Simulation summary

Ni$_3$Rh (Pmmn)
functional: DFT-PBEsol
longitudinal wave velocity of the polycrystalline aggregate: 5.856 km/s
v$_t$ (polycrystal): 2.880 km/s
elastic Debye temperature θ$_D$: 428.7 K

Heusler PbPd$_2$Dy
functional: PBEsol+SOC
total magnetic moment per atom: 1.17 Bohr magnetons per atom

TaTiRh2 (P4/mmm)
functional: PET-OMat-S (machine-learned potential)
C$_{11}$: 306.2 GPa
C$_{12}$: 137.2 GPa
C$_{13}$: 155.1 GPa
C$_{33}$: 323.4 GPa
C$_{44}$: 39.80 GPa

FeBaSeO6 (#149)
functional: DFT-HSE06
total magnetic moment per atom: 0.22 Bohr magnetons per atom

TiZr2Rh4Zn (R-3m)
functional: DFT-r2SCAN
V/N: 16.0 Å³ per atom

InPt$_2$Ti$_2$ (P4/mbm)
functional: DFT (LDA)
E$_{form}$: -0.80 eV/atom

C$_6$H$_8$Br$_2$N$_2$Ni (P2/c), fixed C$_6$H$_8$Cl$_2$N$_2$Ni cell
functional: r2SCAN+rVV10
⟨d$_{NN}$⟩: 1.268 Å
average of the 3 shortest interatomic distances from the Br site: 2.340 Å

anti-ThCr2Si2-type BiGd$_2$O$_2$, +2% (001) biaxial strain
functional: rev-vdW-DF2+U
density of electronic states g(E) within roughly 0.2 eV on either side of the Fermi level: 0.134 states/eV per atom
spin polarisation in the vicinity of the Fermi level: -0.98 %
maximum spin magnetic moment on a single atom: 6.851 μB

Ti$_2$CoTe$_4$ (C2/m)
functional: DFT-PBEsol
V/N: 21.2 Å³ per atom

CuNi$_3$Ca$_2$SiGe (P3m1)
functional: MACE-MPA-0 (machine-learned potential)
bulk modulus B$_0$: 74 GPa

InIr$_3$B (R$\bar{3}$m)
functional: MACE-MPA-0 (machine-learned potential)
C$_{44}$: 49.81 GPa
Voigt-Reuss-Hill Poisson ratio ν$_{VRH}$: 0.323
longitudinal wave velocity of the polycrystalline aggregate: 4.262 km/s
v$_t$ (polycrystal): 2.180 km/s
elastic Debye temperature θ$_D$: 296.5 K

Hf6NO (R-3)
functional: DFT-r2SCAN
density of electronic states g(E) within roughly 0.2 eV on either side of the Fermi level: 0.409 states/eV per atom
G$_H$: 89.22 GPa
isotropic Young's modulus in the Voigt–Reuss–Hill (VRH) scheme: 225.5 GPa
C$_{11}$: 267.9 GPa
C$_{12}$: 108.5 GPa
C$_{13}$: 100.9 GPa

Al$_4$Ga$_2$P$_5$As (Cm)
functional: GFN1-xTB (tight binding)
lowest zone-center optical phonon frequency (negative if imaginary): 65.65 1/cm

CaB2Te4 (I4/m)
functional: RPA@r2SCAN
E$_{form}$: -0.28 eV/atom

ordered In$_{0.25}$Al$_{0.75}$Sb$_{0.625}$As$_{0.375}$ (P3m1)
functional: r2SCAN+rVV10
remark: doubtful: the gap is so narrow that the bands may be crossed or inverted
calculated band gap E$_g$: 0.10 eV

B2 GaCo, under an applied pressure of 20 GPa
functional: DFT-r2SCAN
V/N: 10.6 Å³ per atom
experiment: GaCo (Pm-3m) at ambient pressure: volume 11.98 Å³/atom (diffraction)